formula	symmetry	case	method	remark	result	measured
orthorhombic Ba₅SSe₄	Immm	P replacing Se (site 2 of 2), 1-in-20 replacement	optB88-vdW	-	calculated widest band gap in the vicinity of the Fermi level 1.699 eV; calculated ε(lowest unoccupied) − ε(highest occupied) 0.167 eV	-
In3Ga2P5	Cm	-	DFT-HSE06	-	calculated widest band gap in the vicinity of the Fermi level 1.749 eV; calculated ε(lowest unoccupied) − ε(highest occupied) 1.749 eV	-
orthorhombic YWN₃	Cmcm	neutral interstitial W, 30-atom host supercell	DFT-PBEsol	-	calculated widest band gap in the vicinity of the Fermi level 0.613 eV; calculated ε(lowest unoccupied) − ε(highest occupied) 0.203 eV	-
monoclinic MgPbSSe	P2/m	Sb replacing Se, 1-in-8 replacement	DFT-PBEsol	-	calculated widest band gap in the vicinity of the Fermi level 0.463 eV; calculated ε(lowest unoccupied) − ε(highest occupied) 0.000 eV	-
monoclinic VAl₂Cl₈	C2/c	-	M06-SX	-	calculated widest band gap in the vicinity of the Fermi level 5.212 eV; calculated ε(lowest unoccupied) − ε(highest occupied) 5.212 eV; maximum local spin moment 2.715 Bohr magnetons	-
orthorhombic Bi₂S₂Se	Immm	As replacing Se, with 11.1% arsenic	DFT-HSE06	-	calculated widest band gap in the vicinity of the Fermi level 0.946 eV; calculated ε(lowest unoccupied) − ε(highest occupied) 0.946 eV; net magnetic moment of the simulation cell (spin only) 1 Bohr magnetons; maximum local spin moment 0.417 Bohr magnetons	-
monoclinic USb₂O₆	C2/m	-	HSE06+D3(BJ)	-	calculated widest band gap in the vicinity of the Fermi level 2.606 eV; calculated ε(lowest unoccupied) − ε(highest occupied) 2.606 eV	-
orthorhombic red lead	Pbam	Al replacing Pb (site 1 of 2), 1-in-12 replacement	DFT-HSE06	-	calculated widest band gap in the vicinity of the Fermi level 1.658 eV; calculated ε(lowest unoccupied) − ε(highest occupied) 0.000 eV	undoped Pb3O4 (P42/mbc): band gap 2.1 eV (powder, optical)
hexagonal KCuS	P6₃/mmc	-	DFT-HSE06	-	calculated widest band gap in the vicinity of the Fermi level 1.682 eV; calculated ε(lowest unoccupied) − ε(highest occupied) 1.682 eV	-
tetragonal magnesium orthogermanate	I4₁/amd	Ni replacing Mg, 1-in-8 replacement	DFT-r2SCAN	-	calculated widest band gap in the vicinity of the Fermi level 2.685 eV; calculated ε(lowest unoccupied) − ε(highest occupied) 2.685 eV	Mg2GeO4 (spinel, Fd-3m): optical gap 5.1 eV (film, spectroscopic ellipsometry)
Al2PN	Cm	O substituting for P (site 1 of 2), 1 in 9	DFT (LDA)	-	calculated widest band gap in the vicinity of the Fermi level 1.094 eV; calculated ε(lowest unoccupied) − ε(highest occupied) 0.000 eV	-
monoclinic Cs₂AsTe₃	P2₁/c	neutral interstitial Cs, 24-atom host supercell	DFT-HSE06	-	calculated widest band gap in the vicinity of the Fermi level 1.074 eV; calculated ε(lowest unoccupied) − ε(highest occupied) 0.000 eV	-
trigonal K₂NaRhH₆	P3̄m1	Ba replacing K, 1-in-12 replacement	mBEEF	-	calculated widest band gap in the vicinity of the Fermi level 3.361 eV; calculated ε(lowest unoccupied) − ε(highest occupied) 0.000 eV	-
Ti2Cl3I3	P-62m	Br substituting for I, 1 in 9	HSE06+D3(BJ)	-	calculated widest band gap in the vicinity of the Fermi level 1.668 eV; calculated ε(lowest unoccupied) − ε(highest occupied) 1.668 eV	-
tetragonal magnesium boron nitride	P4/mmm	-	DD-r2SCANH	-	calculated widest band gap in the vicinity of the Fermi level 1.958 eV; calculated ε(lowest unoccupied) − ε(highest occupied) 1.958 eV	-
magnesium metasilicate post-perovskite	-	Mn replacing Si, 1-in-6 replacement	DFT-HSE06	-	calculated widest band gap in the vicinity of the Fermi level 3.856 eV; calculated ε(lowest unoccupied) − ε(highest occupied) 3.856 eV; net magnetic moment of the simulation cell (spin only) 3 Bohr magnetons; maximum local spin moment 2.916 Bohr magnetons	undoped MgSiO3 (enstatite, Pbca): band gap 8.8 eV (300 K, normal-incidence specular reflectance)
rhombohedral LiBiZr₂O₆	R3	-	r2SCAN0	-	calculated widest band gap in the vicinity of the Fermi level 5.286 eV; calculated ε(lowest unoccupied) − ε(highest occupied) 5.286 eV	-
orthorhombic SrCaHgP₂	Cmc2₁	neutral P antisite on the Hg site, 30-atom host supercell	DFT-r2SCAN	-	calculated widest band gap in the vicinity of the Fermi level 0.356 eV; calculated ε(lowest unoccupied) − ε(highest occupied) 0.000 eV	-
K4Zr5O12	P-3m1	Cs substituting for K (site 2 of 2), 1 in 8	HISS	-	calculated widest band gap in the vicinity of the Fermi level 5.395 eV; calculated ε(lowest unoccupied) − ε(highest occupied) 5.395 eV	-
orthorhombic antimony selenide	-	-	optB88-vdW	-	calculated widest band gap in the vicinity of the Fermi level 0.937 eV; calculated ε(lowest unoccupied) − ε(highest occupied) 0.937 eV	band gap 1.2 eV (orthorhombic)
monoclinic Zn₃Ta₂O₈	C2/c	-	HISS	-	calculated widest band gap in the vicinity of the Fermi level 6.418 eV; calculated ε(lowest unoccupied) − ε(highest occupied) 6.418 eV	band gap 4.5 eV (powder, UV-Vis diffuse reflectance)
In2Ga3Al2P7	R3m	Tl substituting for In (site 1 of 2), 25% Tl	optB88-vdW	-	calculated widest band gap in the vicinity of the Fermi level 0.632 eV; calculated ε(lowest unoccupied) − ε(highest occupied) 0.632 eV	-
tetragonal Ag₂GaAlO₄	I4̄	neutral interstitial H atom, 32-atom host supercell	DFT-HSE06	-	calculated widest band gap in the vicinity of the Fermi level 1.682 eV; calculated ε(lowest unoccupied) − ε(highest occupied) 0.000 eV	-
monoclinic GaAl₃N₄	Cc	As replacing N (site 4 of 4), 1-in-16 replacement	M08-SO	-	calculated widest band gap in the vicinity of the Fermi level 4.486 eV; calculated ε(lowest unoccupied) − ε(highest occupied) 4.486 eV	Al0.75Ga0.25N (alloy, wurtzite, P63mc): band gap 5.25 eV (film, 300 K, deep-UV photoluminescence)
MgCdZn2Se4	I-42m	-	evGW0@r2SCAN	-	calculated widest band gap in the vicinity of the Fermi level 2.548 eV; calculated ε(lowest unoccupied) − ε(highest occupied) 2.548 eV	-
triclinic Fe₃Al₂Si₃	P1̄	Sn replacing Si (6-fold site), 1-in-12 replacement	r2SCAN+rVV10	-	calculated widest band gap in the vicinity of the Fermi level 0.344 eV; calculated ε(lowest unoccupied) − ε(highest occupied) 0.344 eV	undoped Fe3Al2Si3 (P-1): band gap 0.18 eV (polycrystal, Arrhenius plot of resistivity)
ZnN2H4Te	P21	-	DFT-HSE06	-	calculated widest band gap in the vicinity of the Fermi level 3.097 eV; calculated ε(lowest unoccupied) − ε(highest occupied) 3.097 eV	-
monoclinic indium vanadate	C2/m	-	GW (G0W0 from r2SCAN)	-	calculated widest band gap in the vicinity of the Fermi level 5.212 eV; calculated ε(lowest unoccupied) − ε(highest occupied) 5.212 eV	-
stannite Cu₂ZnSiTe₄	-	Na replacing Cu, 1-in-10 replacement	PBEsol+U	-	calculated widest band gap in the vicinity of the Fermi level 0.405 eV; calculated ε(lowest unoccupied) − ε(highest occupied) 0.405 eV	undoped Cu2ZnSiTe4 (tetragonal, I-42m): band gap 1.47 eV
Hf2GeSiO8	Cmm2	Nb substituting for Hf (site 1 of 2), 1 in 8	DFT-HSE06	doubtful	calculated widest band gap in the vicinity of the Fermi level 2.434 eV	-
FeAlF6	P-31c	-	DFT-HSE06	-	calculated widest band gap in the vicinity of the Fermi level 5.566 eV; calculated ε(lowest unoccupied) − ε(highest occupied) 5.566 eV; maximum local spin moment 4.302 Bohr magnetons	-
hexagonal chromium dinitride	P6₃/mmc	W replacing Cr, 1-in-18 replacement	DD-r2SCANH	-	calculated widest band gap in the vicinity of the Fermi level 0.778 eV; calculated ε(lowest unoccupied) − ε(highest occupied) 0.778 eV	-